Computed values

1. zirconium molybdenum phosphide ZrMoP2 (#44): PBEsol cell parameter a 3.247 Å, lattice constant b 3.405 Å, unit-cell parameter c 11.55 Å, calculated density 6.481 g/cc, ⟨dNN⟩ 2.492 Å, shortest P nearest-neighbour distance 2.431 Å
2. lanthanum aluminum tantalum oxide LaAlTa2O8 (#5): r2SCAN electron band mass 0.97 mₑ
3. L12 Ni3Pt, biaxially strained by +1.5% in the (001) plane: PBE density of states within about 0.2 eV of the Fermi energy 1.650 states/eV per atom, mean carrier speed at the Fermi energy 2.489 10⁵ m/s, DOS spin polarization near EF -68.45 %, largest local magnetic moment (spin contribution) 0.735 μB, strain-induced change in total energy 4.121 meV/atom, average in-plane normal stress (+ tensile, − compressive) 3.579 GPa
4. O5 Sb1 Ta1 (#65), at 5 GPa: HSE06@PBE calculated bandgap energy 2.31 eV
5. W4GeSi7 (Pm), +1.6% biaxial strain in the (001) plane: PBE cell parameter a 4.647 Å, lattice constant b 4.664 Å, unit-cell parameter c 7.900 Å, calculated density 9.743 g/cc, ⟨dNN⟩ 2.610 Å, shortest Ge nearest-neighbour distance 2.661 Å
6. HZO (#14): PBE ΔEf -3.49 eV per atom
7. As2 Ga3 P1 (#156), biaxially strained by +0.75% in the (0001) plane: GFN1-xTB (tight binding) (remark: without LO-TO splitting) highest optical phonon frequency at Γ 311 cm-1
8. Ga1 In3 P3 Sb1 (#25): PET-OMat-S (machine-learned potential) (remark: without LO-TO splitting) highest optical phonon frequency at Γ 316 cm-1
9. Al4 As1 P3 (#8), +3.6% biaxial strain in (001), no Poisson relaxation: GW (G0W0 from PBE) calculated bandgap energy 2.13 eV
10. palladium silicide (#194), at 10 GPa: SCAN density of states within about 0.2 eV of the Fermi energy 0.412 states/eV per atom
11. Li2TaSbO6 (R3): CHGNet 0.3.0+D3(BJ) (machine-learned potential) (remark: without LO-TO splitting) highest optical phonon frequency at Γ 680 cm-1
12. Al4 As5 Ga2 N1 (#156): PBEsol ΔEf -0.30 eV per atom
13. Cd2 S1 Se2 Zn1 (#8), biaxially strained by +2% in the (100) plane: HSE06@PBE (remark: doubtful: the k-mesh, or the interpolation on it, may be too coarse) calculated smallest direct gap 1.522 eV
14. Y2C2IBr, sheet, -1% uniaxial strain along a shortest lattice vector: PBE density of states within about 0.2 eV of the Fermi energy 0.308 states/eV per atom, strain-induced change in total energy 0.989 meV/atom, σ2D (uniaxial, tensile positive) -1.006 N/m
15. yttrium zirconium chloride YZrCl2, 2D form, in-plane strain: +1.2%, biaxial: PBE (remark: doubtful) work function Φ 4.86 eV
16. Sr2CaMoO6 (Fm-3m): LDA volume 13.5 Å³/atom; vs experimental value: Sr2CaMoO6 (P21/c): volume 13.79 Å³/atom (diffraction)
17. Ba1 Bi1 F1 S2 (#129): rev-vdW-DF2 harmonic mean of the directional hole effective masses 0.829 mₑ
18. scandium bismuth indium oxide ScBi2InO6 (#148): MACE-MPA-0 (machine-learned potential) volume 15.0 Å³/atom
19. demicheleite-(I) (bismuth sulfoiodide), [100] axis strained by -4.5%, remaining dimensions unchanged: rev-vdW-DF2 calculated bandgap energy 1.59 eV; vs experimental value: unstrained BiSI (Pnma): band gap 1.59 eV
20. C1 N3 Ta2 W2 (#8): LDA volume 12.2 Å³/atom
21. lead titanium molybdenum oxide Pb2TiMoO6 (#123), with the lattice vectors of Ba2TiMoO6: PBE density of states within about 0.2 eV of the Fermi energy 0.323 states/eV per atom
22. alpha-sodium disulfide: HSE06@PBE calculated smallest direct gap 2.864 eV
23. Cd8 Se3 Te5 (#6), Pm chemical order, 33% hetero-pairs: HSE06 (remark: doubtful: it includes the strain energy of another functional's geometry) energy relative to the Pm ordering with 46% unlike pairs -0.525 meV/atom
24. Mg1 Mn1 O1 Se1 (#6), +2% biaxial strain in (010), no Poisson relaxation: PBEsol largest local magnetic moment (spin contribution) 4.086 μB